DFT results

## ordered BiSbSe₁.₅Te₀.₂₅S₁.₂₅ (Pm, monoclinic)
PBE+D3(BJ) results
average volume per atom: 26.6 Å^3/atom

## NaSbTe2 (R-3m)
PBE0@PBE results
calculated direct gap Eg,dir: 2.044 eV
observed: NaSbTe2 (alloy, Fm-3m): band gap 0.47 eV

## TiVSi4 (F222), (110) surface, 6.0 Å film
PET-OMAD-S (machine-learned potential) results
specific surface energy: 2.61 J/m²

## W₂MoSi₆(0 1 0) surface (Fmmm, orthorhombic), 7.9 Å film
DFT (PBEsol) results
N(E) within ~0.2 eV of EF: 0.604 states/eV per atom

## ordered Ga₀.₅Al₀.₅N (P1, triclinic), substitutional arsenic impurity at the nitrogen site (AsN) (site 3 of 6), 1 in 12
DFT (PBEsol) results
remark: doubtful: it relaxed to a cell whose proportions differ from the given one's by over 8%
substitutional energy: 4.74 eV

## Ba₃Ta₂O₈ (R-3m, rhombohedral)
SevenNet-l3i5+D3(BJ) (machine-learned potential) results
formation energy per atom: -3.01 eV atom⁻¹

## CuCo₄AlSe₈ (F-43m, cubic), substitutional arsenic impurity at the selenium site (AsSe) (next to 3 Co and 1 Cu), 12.5% As
mBJ results
remark: doubtful
net spin magnetisation per cell: 0.396 Bohr magnetons
largest local spin magnetic moment μ_spin: 0.089 Bohr magnetons

## W₆Mo (C2/m, monoclinic)
r2SCAN meta-GGA results
lattice parameter a: 18.20 angstrom
length of lattice vector b: 4.475 angstrom
length of lattice vector c: 2.743 angstrom

## ordered Ga₀.₈Al₀.₂Sb (R3m, rhombohedral)
r2SCAN+D4 results
calculated bandgap: 0.59 eV
observed: Ga0.8Al0.2Sb (alloy, F-43m): band gap 0.94 eV (300 K, cast ingot, p-type 8.6e17 to 2.8e18 cm-3, optical)

## IrNi2Au (Pmmm), (110) surface, 8.7 Å film
DFT-LDA results
N(E) within ~0.2 eV of EF: 1.718 states/eV per atom
spin polarization P close to the Fermi level: -13.17 %
largest local spin magnetic moment μ_spin: 0.333 Bohr magnetons

## rock-salt NbC (Fm-3m)
r2SCAN meta-GGA results
average volume per atom: 11.3 Å^3/atom
observed: volume 11.16 Å³/atom (diffraction)

## tetragonal LaOCl(1 0 0) surface (P4/nmm, tetragonal), 12.4 Å film
DFT (PBE) results
specific surface energy: 0.60 J/m²

## ordered Sn₀.₅Si₀.₅SSe (Pm, monoclinic)
r2SCAN+D3(BJ) results
remark: doubtful: it includes the strain energy of another functional's geometry
formation energy per atom: -0.46 eV atom⁻¹

## Hf₂ZrS₆ (C2/m, monoclinic)
PET-OMAD-S+D3(BJ) (machine-learned potential) results
remark: without LO-TO splitting
highest-frequency Γ mode without LO–TO splitting: 336 cm^-1

## cubic ZnS
DFT (PBEsol) results
average volume per atom: 19.2 Å^3/atom
observed: volume 19.78 Å³/atom (diffraction)

## BaSi₆N₈O (Imm2, orthorhombic), neutral vacancy on the silicon sublattice (VSi) (next to 4 N), 32-atom cell
r2SCAN meta-GGA results
net spin magnetisation per cell: 4 Bohr magnetons

## CdO(0 0 1) surface (Fm-3m, cubic), 21.5 Å film
SevenNet-l3i5 (machine-learned potential) results
specific surface energy: 0.52 J/m²
observed: CdO (Fm-3m): mean surface energy 0.5 J/m² (rough surface enthalpy from heat of dissolution of powder, heat of solution calorimetry)

## NiCuAl₂ (Cm, monoclinic), substitutional iron impurity at the copper site (FeCu), 25% Fe
DFT (PBE) results
lattice parameter a: 8.923 angstrom
length of lattice vector b: 2.892 angstrom
length of lattice vector c: 4.150 angstrom
avg. dopant–NN distance (13 neighbors): 2.673 angstrom
lattice volume change on a per-atom basis: -1.009 %

## Li₆PtPb₂ (P-62m, hexagonal), substitutional tin impurity at the lead site (SnPb), 1 in 6
DFT (PBEsol) results
lattice parameter a: 7.759 angstrom
length of lattice vector c: 3.133 angstrom
lattice volume change on a per-atom basis: -0.279 %

## ordered PbHf₀.₅Ti₀.₅O₃ (P4/mmm, tetragonal)
MACE-MPA-0 (machine-learned potential) results
formation energy per atom: -2.56 eV atom⁻¹

## CaC2 (I4/mmm), (001) surface, 6.3 Å film
DFT (PBEsol) results
IP: 5.77 eV

## CuMnAs(1 0 0) surface (P4/nmm, tetragonal), 3.5 Å film
DFT (PBEsol) results
remark: not the ground state
mean distance to the closest neighbouring atom: 2.431 angstrom
geometric slab thickness excluding atomic radii: 2.216 angstrom
minimum nearest-neighbour distance: 2.423 angstrom

## ordered SrAl₀.₅In₁.₅S₄ (Pm, monoclinic)
DFT (PBE) results
average volume per atom: 26.2 Å^3/atom

## ordered W₀.₅Mo₀.₅STe (P-6m2, hexagonal), substitutional phosphorus impurity at the tellurium site (PTe), 1 in 8
r2SCAN+rVV10 results
remark: doubtful: it includes the strain energy of another functional's geometry
substitutional energy: 0.17 eV

## TaNb7N8 (Fmm2), neutral N vacancy (site 3 of 3), 32-atom cell, from the pure elements
r2SCAN meta-GGA results
formation energy E_f: 4.95 eV

## wurtzite AlN(11-20) surface (P6₃mc, hexagonal), 7.8 Å film
DFT-LDA results
remark: doubtful: it includes the strain energy of another functional's geometry
specific surface energy: 2.53 J/m²

## W2S3Se (Cm), sheet, 2 layers
optB88-vdW results
calculated bandgap: 1.14 eV

## ordered CoGe₀.₂₅Si₀.₇₅ (R3, rhombohedral), neutral cobalt-on-germanium antisite defect (CoGe), 32-atom cell
optB86b-vdW results
remark: doubtful: the moment doesn't fit the electron count, so bands are partly filled on this k-mesh
net spin magnetisation per cell: 4.404 Bohr magnetons
largest local spin magnetic moment μ_spin: 1.702 Bohr magnetons

## PdNiSi₄ (R-3m, rhombohedral), neutral vacancy on the nickel sublattice (VNi), 24-atom cell, from the pure elements
MACE-MPA-0 (machine-learned potential) results
remark: doubtful: it relaxed to a cell whose proportions differ from the given one's by over 8%
formation energy E_f: 1.91 eV

## CdCl₂ (R-3m, rhombohedral), freestanding sheet, 1 layer
HSE06 hybrid DFT results
electron affinity: 3.69 eV

## rock-salt SrSe (Fm-3m, cubic), substitutional sulfur impurity at the selenium site (SSe), 1 in 16
DFT-LDA results
calculated width of the largest electronic gap close to EF: 1.906 eV
calculated occupied-unoccupied gap: 1.906 eV
observed: undoped SrSe (NaCl type, Fm-3m): band gap 3.81 eV (single crystal, 2 K, indirect, X conduction band to Γ valence band)

## CdSnPbCl₆ (P312, trigonal)
DFT (PBEsol) results
formation energy per atom: -1.06 eV atom⁻¹